Computed values

formula; space group; system; theory; remark; result; experimental value
Cu₅PO₄Te; P4/nmm, tetragonal; -; GGA-PBEsol; -; calculated Eg 0.8 eV; -
NaCaLuH₆; P6̄, hexagonal; -; PET-OMat-S+D3(BJ) (machine-learned potential); -; lowest q = 0 optical phonon frequency ν_opt (minus sign if imaginary) 49.38 1/cm; -
MoRu₈; I4/mmm, tetragonal; -; GGA-PBEsol; -; E_form 0.1 eV atom⁻¹; -
ZnB₂O₄; I4/m, tetragonal; -; r2SCAN+D3(BJ); -; conduction-band effective mass 0.63 m_e; -
Co₂NiAg₃; P3m1, trigonal; (0001) biaxial strain, ε = +2%; EAM (force field); -; "E_strain 7.898 meV atom⁻¹; avg. in-plane stress (+ = tension) 4.204 GPa"; -
Nb₂Se; P4/nmm, tetragonal; (001) biaxial strain, ε = +2%; r2SCAN+D3(BJ); -; "a-axis length 3.450 Å; lattice parameter c 9.711 Å; crystal density 7.609 g/cm³; mean nearest-neighbor separation 2.717 Å; minimum first-shell distance around Nb 2.685 Å; first-shell Nb bond distance (max.) 3.450 Å"; -
VGaO3; R3c; on the lattice of AlGaO3; v2-sregTM; -; magnetization M 0.4 μB/atom; -
MoNi₃Cu₄; P4̄m2, tetragonal; -; PET-OMat-S (machine-learned potential); -; mean atomic volume 12 Å³ per atom; -
PdTe; Fm3̄m, cubic; (001) biaxial strain, ε = +0.5%; r²SCAN; -; mean atomic volume 22 Å³ per atom; unstrained PdTe (P63/mmc): volume 21.17 Å³/atom (diffraction)
CdSe; I4̄3m, cubic; using the HgSe cell parameters; HSE; -; calculated Eg 1.9 eV; unstrained CdSe (hexagonal (α)): band gap 1.7 eV (direct)
CePt; Cmcm; -; DFT-LDA; -; magnetization M 0.2 μB/atom; -
AlB2-type CrB2; P6/mmm; -; OFR2; doubtful; E_form -0.3 eV atom⁻¹; formation enthalpy -119 kJ/mol (at 298 K, by solute-solvent drop calorimetry)
Na₂AgTlF₆; R3, rhombohedral; (112̄0) biaxial strain, ε = -1%; HSE; -; "calculated direct gap Eg,dir 2.941 eV; E_strain 0.713 meV atom⁻¹; avg. in-plane stress (+ = tension) -0.525 GPa"; -
NaLiRaSnTe₄; I4̄, tetragonal; -; PET-MAD-S 1.6 (machine-learned potential); -; lowest q = 0 optical phonon frequency ν_opt (minus sign if imaginary) 34.68 1/cm; -
In2Ge2O7; Fd-3m; +0.75% biaxial strain in the (111) plane; HSE; -; "a-axis length 9.747 Å; crystal density 6.987 g/cm³; mean nearest-neighbor separation 1.941 Å; minimum first-shell distance around Ge 1.867 Å; first-shell Ge bond distance (max.) 1.896 Å; strain component in the direction normal to (111) -0.816 %"; -
Ti₅FeZn₄; P4/mmm, tetragonal; -; r²SCAN; doubtful; E_form -0.2 eV atom⁻¹; -
ScCo3B2; P6/mmm; +2.25% shear strain between [11-20] and [0001]; DFT-LDA; -; calculated Eg 0.0 eV; -
Co₂AuSn; P4/mmm, tetragonal; (100) biaxial strain, ε = -1%; PET-OMat-S (machine-learned potential); -; mean atomic volume 15 Å³ per atom; -
Ta₂MnCuPt₁₂; I4/mmm, tetragonal; (001) biaxial strain, ε = -1%; GGA-PBEsol; -; "a-axis length 5.490 Å; lattice parameter c 15.67 Å; crystal density 19.84 g/cm³; mean nearest-neighbor separation 2.737 Å; minimum first-shell distance around Cu 2.745 Å; first-shell Cu bond distance (max.) 2.760 Å"; -
Ga₂TaSbO₈; Cmmm, orthorhombic; under 6 GPa; PET-OMat-S (machine-learned potential); -; mean atomic volume 11 Å³ per atom; -
Ti₂WHf₃; P4/mmm, tetragonal; -; HSEsol; -; mean atomic volume 19 Å³ per atom; -
Xe; Fm3̄m, cubic; under 4 GPa; DFT-LDA; -; mean atomic volume 38 Å³ per atom; -
MgTi₂Pt₄Zn; R3̄m, rhombohedral; -; r2SCAN+SOC; -; calculated Eg 0.0 eV; -
Ni₂InSn₃; P4̄m2, tetragonal; -; PET-OMat-S (machine-learned potential); -; mean atomic volume 20 Å³ per atom; -
LaPd₂Sb; Fm3̄m, cubic; -; MACE-MPA-0 (machine-learned potential); -; E_form -0.8 eV atom⁻¹; -
Cs₂SnCl₄I₂; I4/mmm, tetragonal; -; r²SCAN; -; mean atomic volume 37 Å³ per atom; -
NiAs-type MgTe; P63/mmc; -; HSE06+D3; -; mean atomic volume 26 Å³ per atom; MgTe (P63mc): volume 32.42 Å³/atom (diffraction)
Ni2PdSn2; P3m1; +0.5% biaxial strain in the (0001) plane; r²SCAN; -; mean atomic volume 16 Å³ per atom; -
Fe4PtPd; F-43m; -; MACE-MPA-0 (machine-learned potential); without LO-TO splitting; ω_max(Γ) 238 1/cm; -
FeCu₇; Fm3̄m, cubic; -; GGA-PBEsol; -; E_form 0.1 eV atom⁻¹; -
Ba2Y2S5; Ima2; -; PET-OMAD-S (machine-learned potential); -; "Hill shear modulus 17.81 GPa; VRH-averaged elastic modulus E 47.40 GPa; ν_VRH 0.331; longitudinal sound velocity vl (polycrystalline) 4.287 km/s; vt (polycrystal) 2.156 km/s; ΘD (elastic) 232.9 K"; -
Cd₂SSe; C2/m, monoclinic; -; r²SCAN; -; total-energy difference E − E(ordered I41/amd) 0.259 meV atom⁻¹; -